compound & space group & system & method & remark & result & lab value \\
\hline
HfPtSi & Pnma & +2% biaxial strain in the (001) plane, other dimensions held & GGA-PBEsol & - & mean nearest-neighbor separation 2.569 Å; smallest first-neighbour distance of hafnium 2.748 Å; longest center-to-vertex distance in the Hf coordination polyhedron 3.497 Å & - \\
CdRuPBi & R3m & - & PET-OMAD-S (machine-learned potential) & - & lowest optical phonon frequency at Γ (imaginary shown as negative) 32.03 1/cm & - \\
Sn3Se2 & P2_1/m & - & r²SCAN & - & computed band-gap energy 0.0 eV & - \\
rutile HfO2 & P4_2/mnm & +3% uniaxial strain along [110], other dimensions held & GGA-PBE & - & computed smallest valence-to-conduction band gap at the same k-point 3.933 eV & unstrained HfO2 (monoclinic, P21/c): smallest direct gap 5.61 eV (powder, 300 K, diffuse reflectance) \\
WMoS4 & - & 2D slab, +1% biaxial strain in its plane & PBE0@PBE & - & computed band-gap energy 2.7 eV & - \\
Fe3Li & Pm-3m & - & DFT-LDA & - & volume 10 Å^3/atom & - \\
ZrOS & I-4m2 & - & MACE-MPA-0 (machine-learned potential) & without LO-TO splitting & top zone-centre optical mode 486 1/cm & - \\
YNbO4 & P2_1 & - & GW (G0W0@PBE) & - & computed smallest valence-to-conduction band gap at the same k-point 4.229 eV & YNbO4 (C2/c): optical gap 4.3 eV (luminescence excitation spectrum) \\
tetragonal BaO2 & - & - & optB88-vdW & - & volume 17 Å^3/atom & volume 16.52 Å³/atom (diffraction) \\
wurtzite BP & P63mc & +2% biaxial strain in the (0001) plane, other dimensions held & GW (G0W0@PBE) & - & computed smallest valence-to-conduction band gap at the same k-point 3.477 eV & BP (F-43m): smallest direct gap 4.25 eV (film, photo- and electroreflectance) \\
AlMoCo4 & F-43m & - & PET-OMat-S (machine-learned potential) & - & volume 12 Å^3/atom & - \\
BaSrTi2O6 & Amm2 & - & HSE & - & computed band-gap energy 3.4 eV & Ba0.5Sr0.5TiO3 (alloy, Pm-3m): optical gap 3.2 eV (film, spin-coated at 8000 rpm on Si, annealed at 850 C, Tauc plot from reflectance) \\
AgYO2 & P63/mmc & -1% biaxial strain in the (11-20) plane & GGA-PBE & - & computed smallest valence-to-conduction band gap at the same k-point 3.018 eV & - \\
Zr2Si4C5Ge & P3m1 & - & rev-vdW-DF2 & - & calculated density 4.483 g/cm^3; mean nearest-neighbor separation 1.995 Å; lattice parameter a 3.166 Å; cell length c 18.24 Å; average distance from the Zr site to its first coordination shell 2.151 Å & - \\
MnSbO3 & R3m & -3% biaxial strain in the (0001) plane, other dimensions held & RPBE & - & magnetic moment per atom 0.8 Bohr magnetons per atom & - \\
BaCl2 & P-62m & -3% uniaxial strain along [0001], other dimensions held & GGA-PBEsol & - & mean nearest-neighbor separation 3.111 Å; smallest first-neighbour distance of barium 3.019 Å; longest center-to-vertex distance in the Ba coordination polyhedron 3.296 Å & - \\
Hf3GeO8 & Amm2 & - & HSEsol & - & computed smallest valence-to-conduction band gap at the same k-point 3.786 eV & - \\
YAgVO4 & P4/nmm & - & r²SCAN & - & maximum local spin moment 0.290 μB & - \\
Y2Ga2AlInN6 & P1 & -0.8% biaxial strain in the (001) plane & GGA-PBE & - & volume 14 Å^3/atom & - \\
KHg2 & Imma & +2.4% uniaxial strain along [100] & GGA-PBEsol & - & density of states within about 0.2 eV of the Fermi energy 0.533 states/eV per atom & - \\
InAl5P2As4 & Pmm2 & +1.2% biaxial strain in the (010) plane & r²SCAN & - & me* 0.31 m_0 & - \\
B2 NiAl & Pm-3m & - & EAM (force field) & - & aggregate compressional wave velocity VP 4.972 km s⁻¹; transverse elastic wave velocity in the polycrystal 2.133 km s⁻¹; Debye temperature ΘD from the average sound velocity 302.8 K & - \\
Sn2TeS & P4/mmm & on the lattice of Pb2TeS & MACE-MPA-0 (machine-learned potential) & - & lowest optical phonon frequency at Γ (imaginary shown as negative) -143.2 1/cm & - \\
SnZrO3 & Pm-3m & at 5 GPa & HSE & - & computed band-gap energy 2.6 eV & - \\